Computed values

trigonal HgMg3S2Se2 in P3m1, trigonal, under biaxial strain of -3% in the (11-20) plane by LDA → calculated smallest direct gap 0.963 eV
trigonal MgZnO2 in P3m1, trigonal, ε_[0001] = -2%, uniaxial by PBE+D3(BJ) → calculated smallest direct gap 1.858 eV; vs experiment: MgZnO2 (alloy, P63mc): band gap 4.5 eV (film)